DFT results

SnP2O6 in C2 by r²SCAN+rVV10 => volume 13.6 Å³ per atom
EuO in Fm-3m by r²SCAN => volume 16.1 Å³ per atom; vs expt.: volume = 17.01 Å³/atom (diffraction)
orthorhombic Mg3Pd2Au in #65 by r²SCAN => volume 16.3 Å³ per atom
rhombohedral TlAsF6 (thallium(I) hexafluoroarsenate) in #148 by r²SCAN => volume 15.2 Å³ per atom
cubic Zn4B6O13 in #217 by r²SCAN => volume 9.0 Å³ per atom; vs expt.: volume = 9.07 Å³/atom (120 K, diffraction)
rhombohedral Tb2Al3C3H2 in #160 by r²SCAN => volume 12.3 Å³ per atom
orthorhombic Cu2Al in #70 by r²SCAN => volume 12.4 Å³ per atom
tetragonal NpO3 (neptunium(VI) oxide) in #140 by r²SCAN => volume 17.1 Å³ per atom
Mo2CuAl5 in P42/nnm by r²SCAN => volume 14.4 Å³ per atom
Be2GeSe4 in I-4 by r²SCAN+rVV10 => volume 20.4 Å³ per atom
cubic Sr2IrAu in #225 by GGA-PBE => volume 25.6 Å³ per atom
orthorhombic LaNiGe2 in #63 by r²SCAN => volume 19.3 Å³ per atom
cubic TaTc2As in #225 by r²SCAN => volume 14.9 Å³ per atom
tetragonal KIr2Si2 in #139 by r²SCAN => volume 18.5 Å³ per atom
Mg2RhTaO6 in R3 by r²SCAN => volume 10.7 Å³ per atom
orthorhombic HoNiGa4 in #63 by r²SCAN => volume 16.6 Å³ per atom; vs expt.: volume = 16.76 Å³/atom (diffraction)
rhombohedral LiScRu4Sb2 in #166 by r²SCAN => volume 15.2 Å³ per atom
orthorhombic BeCo2O4 in #62 by r²SCAN => volume 8.1 Å³ per atom
La3Ru in Pnma by GGA-PBE => volume 31.0 Å³ per atom
Ir2AlSi in Fm-3m, no spin by r²SCAN => volume 13.3 Å³ per atom
tetragonal SmPt2B2C in #123 by r²SCAN => volume 13.1 Å³ per atom
orthorhombic KHg2(SO3)Cl3 in #36 by HSE06+D3 => volume 21.4 Å³ per atom
hexagonal Ac2ThNi4 in #191 by r²SCAN => volume 24.6 Å³ per atom
TlH4F5 in I41/a by r²SCAN+rVV10 => volume 12.9 Å³ per atom
hexagonal La3Mg3Ni2Al in #189 by r²SCAN => volume 23.4 Å³ per atom
Ba2BiTaO6 in R-3 by r²SCAN => volume 15.8 Å³ per atom
tetragonal PtSi39 in #82 by r²SCANh => volume 20.0 Å³ per atom
trigonal HeNb10Ge6 in #162, no spin by r²SCAN => volume 16.1 Å³ per atom
tetragonal SrZrSb in #139 by GGA-PBE => volume 29.8 Å³ per atom
Li3La2P3 in R-3m by r²SCAN => volume 20.4 Å³ per atom
Tb2Mo2C3 in C2/m by r²SCAN => volume 14.9 Å³ per atom
monoclinic Ag3RhCl6 in #14 by r²SCAN => volume 21.3 Å³ per atom